DFT results

| Crystal | Symmetry | System | Method | Remark | Result | observed |
|---|---|---|---|---|---|---|
| Ta3SbO10 | Pm | - | MACE-MPA-0 (machine-learned potential) | without LO-TO splitting | highest zone-center phonon 965 cm⁻¹ | - |
| anti-Ruddlesden-Popper OP2Sr4 | I4/mmm | +4.5% biaxial strain in the (001) plane | LDA | - | electron effective mass 0.31 electron masses | - |
| orthorhombic Au2FI | Amm2 | - | PBE+D3(BJ) | - | density 10.54 g/cm³; mean distance to the nearest neighbour 2.489 Å; lattice constant a 3.644 Å; lattice constant b 5.970 Å; lattice constant c 7.818 Å; mean distance from the F site to its 2 nearest neighbours 2.308 Å | - |
| tetragonal CaSc2Sn2 | P4mm | at 4 GPa | PET-MAD-S 1.6 (machine-learned potential) | - | volume 31.7 Å³ per atom | - |
| Y2ScNbO7 | Cm | -2.4% biaxial strain in the (010) plane | PBE | - | volume 15.8 Å³ per atom | - |
| rhombohedral magnesium germanium nitride | R3m | +0.8% biaxial strain in the (0001) plane | MACE-MPA-0+D3(BJ) (machine-learned potential) | - | lowest optical phonon at the zone centre (negative if imaginary) 146.5 cm⁻¹ | - |
| hexagonal AuNdSn | P6_3mc | - | r2SCAN+D3(BJ) | - | magnetic moment 1.12 μB per atom | - |
| trigonal MoO9TeW | P-3m1 | P-3m1 order with 100% unlike pairs | optB86b-vdW | - | electron effective mass 0.61 electron masses | - |
| Br6CdSn | - | two-dimensional crystal, on the lattice of ZnSnBr6 | PBE+D3(BJ) | - | electron affinity 4.96 eV | - |
| indium mononitride | - | - | PBEsol | - | volume 15.5 Å³ per atom | volume 15.39 Å³/atom (diffraction) |
| trigonal Al2GaInP4 | P3m1 | P3m1 order with 20% unlike pairs | GFN1-xTB (tight binding) | - | volume 22.8 Å³ per atom | - |
| orthorhombic GaN3ScY | Imm2 | -3% biaxial strain in the (001) plane | PBEsol | - | hole mass (harmonic mean over directions) 0.472 m_e; energy relative to the unstrained cell 28.46 meV/atom; mean in-plane stress, positive in tension -13.13 GPa | - |
| orthorhombic lithium metagermanate | Cmc2_1 | -0.8% biaxial strain in the (001) plane | PBEsol | - | calculated smallest direct gap 3.814 eV | unstrained Li2GeO3 (Cmc21): optical gap 6.0 eV |
| cadmium(II) selenide | - | two-dimensional crystal | HSE06 | - | ionization energy 5.63 eV | - |
| Sc2ZnSnO6 | P-6m2 | - | MACE-MPA-0 (machine-learned potential) | - | lowest optical phonon at the zone centre (negative if imaginary) -60.59 cm⁻¹ | - |
| monoclinic NbS4W | Cm | -4.5% uniaxial strain along [010] | r2SCAN+D3(BJ) | - | longest distance from S to its first shell of neighbours 2.482 Å; mean transverse strain 0.767 % | - |
| orthorhombic C3N5Nb8 | Amm2 | +1.5% uniaxial strain along [010] | PBEsol | - | density of states within about 0.4 eV of the Fermi level 0.426 states/eV per atom; energy relative to the unstrained cell 5.560 meV/atom; uniaxial stress, positive in tension 11.10 GPa | - |
| orthorhombic AsBrSn2 | Pmn2_1 | +2% biaxial strain in the (010) plane, other dimensions held | rev-vdW-DF2 | - | calculated band gap 0.47 eV | - |
| cubic C8Co5 | F-43m | - | LDA | - | largest spin moment on one atom 0.002 μB | - |
| rhombohedral C3Hf3NTi | R3m | -1% biaxial strain in the (0001) plane | PBE | - | calculated band gap 0.00 eV | - |
| alpha-stannous selenide | - | +2.4% biaxial strain in the (100) plane, other dimensions held | GLLB-SC | - | electron effective mass 0.21 electron masses | - |
| orthorhombic AsB2N | Cmm2 | - | GW (G0W0@PBE) | - | calculated band gap 1.21 eV | - |
| Cr3Ag4CuO8 | P2 | - | PBE+U | - | formation energy -1.31 eV per atom | - |
| WMoO6 | Amm2 | - | r2SCAN | - | volume 14.1 Å³ per atom | - |